First-principles data

[LDA] wurtzite GaN co-doped with Zn (12.5% of cation sites) and Zr (12.5% of cation sites), fully relaxed, single Ga36Zn6Zr6N48 SQS (remark: not checked against measurements): lattice constant a = 3.221 Å, c = 5.154 Å
[LDA] polar orthorhombic (Pca21) ZrO2 with N on 3.12% of the anion sites and F on 3.12% of the anion sites, variable-cell relaxation to zero stress, Zr32O60N2F2 supercell (remark: not checked against measurements): lattice constant a = 5.214 Å, b = 5.024 Å, c = 5.047 Å
[r²SCAN] wurtzite GaN with Li on 12.5% of the cation sites and Hf on 25% of the cation sites, stress-free, one quasi-random Ga30Hf12Li6N48 cell (remark: not checked against measurements): lattice constant a = 3.320 Å, c = 5.144 Å
[PBEsol] wurtzite Al0.75Sc0.25N with Y on 16.7% of the cation sites, (0001) film at -1% biaxial strain, one quasi-random Al28Sc12Y8N48 cell (remark: not checked against measurements): lattice constant a = 3.324 Å, c = 5.099 Å
[r²SCAN] Al0.75Sc0.25N, layered hexagonal, buckling suppressed by constraint, Si dopant on 6.25% and compensating V_cation on 2.08% of cation sites, fully relaxed, single Al32Sc12Si3N48 SQS (remark: not checked against measurements): lattice constant a = 3.384 Å, c = 4.263 Å
[r²SCAN] zinc blende GaN doped with 8.33% Dy on the cation sites, fully relaxed, single Ga44Dy4N48 SQS (remark: not checked against measurements): lattice constant a = 4.562 Å
[r2SCAN+rVV10] polar Pca2₁ phase of ZrO2 with 6.25 cat.% In and 6.25 cat.% Nb, fully relaxed, single Zr28In2Nb2O64 SQS (remark: not checked against measurements): lattice constant a = 5.270 Å, b = 5.052 Å, c = 5.080 Å
[LDA] TiO2:Al (rutile, 2 Al_Ti + 1 V_O in 16 f.u.), lowest arrangement found, (001) film at 0% biaxial strain, space group Fmm2, the ideal rutile cell's axes a ≤ b (remark: not checked against measurements): a = 4.536 Å, lattice constant b = 4.536 Å, lattice constant c = 2.912 Å, V/Z = 29.96 Å3, maximum deviation of the cell angles from 90° = 1.1 deg
[HSE06] wurtzite AlN co-doped with Zn (16.7% of cation sites) and Ge (16.7% of cation sites), fully relaxed, single Al32Zn8Ge8N48 SQS (remark: not checked against measurements): lattice constant a = 3.133 Å, c = 5.055 Å
[LDA] Ga-substituted SrTiO3 perovskite (2 Ga replacing Ti, 1 O vacancy, 4-f.u. cell), lowest arrangement found, stress-free, space group Amm2, pseudocubic axes a ≤ b ≤ c (remark: not checked against measurements; its symmetry isn't settled): a = 3.825 Å, lattice constant b = 3.865 Å, lattice constant c = 3.900 Å, V/Z = 57.64 Å3, average cation–anion–cation bond angle between linked octahedra = 169.5 deg
[r²SCAN] calcium and niobium co-doped GaN, rocksalt phase, at 4.17% and 2.08% of the cation sites, respectively, fully relaxed, single Ga45Ca2NbN48 SQS (remark: not checked against measurements): lattice constant a = 4.257 Å
[r²SCAN] ScAgSn (space group P-62m): a = 7.156 Å, lattice constant c = 4.325 Å; vs measured: a = 7.082, c = 4.339 Å (293 K, diffraction)
[r2SCAN+rVV10] polar orthorhombic (Pca21) ZrO2 with Ce on 12.5% of the cation sites, (001) film, -2% epitaxial strain, one Zr28Ce4O64 SQS supercell (remark: not checked against measurements): lattice constant a = 5.200 Å, b = 5.010 Å, c = 5.216 Å
[r²SCAN] YAl (space group Pm-3m): a = 3.603 Å; vs measured: a = 3.754 Å (CsCl type, 298 K)
[PBEsol] perovskite modification of BaSnO3, (110) film at -2% biaxial strain, space group Imma, pseudocubic axes a ≤ b (remark: not checked against measurements; functionals give different space groups): a = 4.113 Å, lattice constant b = 4.113 Å, lattice constant c = 4.040 Å, V/Z = 68.31 Å3, average cation–anion–cation bond angle between linked octahedra = 171.3 deg, maximum deviation of the cell angles from 90° = 2.0 deg
[r²SCAN] layered hexagonal (held flat) AlN with Zn on 4.17% of the cation sites and Si on 4.17% of the cation sites, stress-free, one quasi-random Al44Zn2Si2N48 cell (remark: not checked against measurements): lattice constant a = 3.289 Å, c = 4.162 Å